Within r²SCANh, Cu7MnCr8O32 in P-1 is found to have a maximum magnetic moment on an individual atom of 4.08 Bohr magnetons, a Js of 0.21 T and an energetic preference for ferromagnetism over the lowest-lying alternative ordering of -1 meV per magnetic atom.
Within r²SCAN+U, Cs2F4Mn in I4/mmm, tetragonal is found to have a maximum magnetic moment on an individual atom of 4.23 Bohr magnetons, a Js of 0.00 T and an energetic preference for ferromagnetism over the lowest-lying alternative ordering of -17 meV per magnetic atom.
zircon-type CrGdO4 was studied in DFT (r2SCAN) (remark: the magnetic order is undecided), where its maximum magnetic moment on an individual atom equals 6.89 Bohr magnetons, its Js equals 0.14 T, its magnitude of the spin polarization at the Fermi level equals 100 % and its energetic preference for ferromagnetism over the lowest-lying alternative ordering equals 0.0 meV per magnetic atom. Measurements on CrGdO4 (I41/amd) find an ordered moment of 6.8 μB (for Gd, 2 K, neutron powder diffraction) and a saturation moment per atom of 1.312 μB (powder, 4 K, SQUID magnetometry at 9 T).
Within DFT (r2SCAN), MnNiZr in Amm2, orthorhombic is found to have a maximum magnetic moment on an individual atom of 3.29 Bohr magnetons, a Js of 0.66 T, a magnitude of the spin polarization at the Fermi level of 12 % and an energetic preference for ferromagnetism over the lowest-lying alternative ordering of 22 meV per magnetic atom.